Ba2CdGe4SiSr (space group Cm, no. 8) | PET-MAD-S 1.6 (machine-learned potential) | volume per atom: 26.6 Å³/atom
GaInS3 (space group C2/m, no. 12) | r2SCAN | volume per atom: 21.8 Å³/atom
rutile HfO2 | revPBE | volume per atom: 13.0 Å³/atom; vs expt.: HfO2 (P21/c): volume 11.53 Å³/atom (diffraction)
In6O12W (space group R-3, no. 148) | PBE | volume per atom: 12.8 Å³/atom; vs expt.: volume 12.19 Å³/atom (diffraction)
ordered ZnS0.8Se0.2 (space group Cm, no. 8) | PBEsol | volume per atom: 19.8 Å³/atom
Ag2F5Na3 (space group Immm, no. 71) | PBE | volume per atom: 14.3 Å³/atom
CaRuO3 (space group I4/mcm) | PBEsol | volume per atom: 11.3 Å³/atom; vs expt.: CaRuO3 (Pnma): volume 11.29 Å³/atom (diffraction)
ordered Al0.5Ga0.5F3 (space group R-3, no. 148) | PET-MAD-S 1.6 (machine-learned potential) | volume per atom: 11.0 Å³/atom